Computed values

triclinic Sb<sub>3</sub>AsNb<sub>4</sub>O<sub>16</sub> [#1] by GGA-PBEsol (remark: without LO-TO splitting) -> top optical phonon 881 cm-1
trigonal Nb<sub>2</sub>LuK<sub>3</sub>O<sub>8</sub> [#164] by r²SCAN (remark: without LO-TO splitting) -> top optical phonon 897 cm-1
trigonal MgCd<sub>3</sub>Se<sub>2</sub>Te<sub>2</sub> [#156] by r²SCAN (remark: without LO-TO splitting) -> top optical phonon 271 cm-1
rhombohedral ordered CdS₀.₂Se₀.₂Te₀.₆ [#160], uniaxial ε_[0001] = +1.6%, ε⊥ = 0 by r²SCAN (remark: without LO-TO splitting) -> top optical phonon 263 cm-1
chalcopyrite InAgTe<sub>2</sub> by r²SCAN (remark: without LO-TO splitting) -> top optical phonon 164 cm-1; vs experimental value: highest zone-centre phonon = 168 cm⁻¹ (far-infrared reflectivity)
orthorhombic B<sub>4</sub>AlSb<sub>3</sub>As<sub>2</sub> [#44], +2.25% uniaxial strain along [001] by GGA-PBEsol (remark: without LO-TO splitting) -> top optical phonon 615 cm-1
Sc2ZrIn [P4/mmm] by r²SCAN (remark: without LO-TO splitting) -> top optical phonon 212 cm-1
alpha-InCuSe<sub>2</sub>, +2.4% biaxial strain in the (110) plane by N12 (remark: without LO-TO splitting) -> top optical phonon 196 cm-1; vs experimental value: unstrained InCuSe2 (I-42d): highest zone-centre phonon = 212 cm⁻¹ (unpolarised far-infrared reflectivity)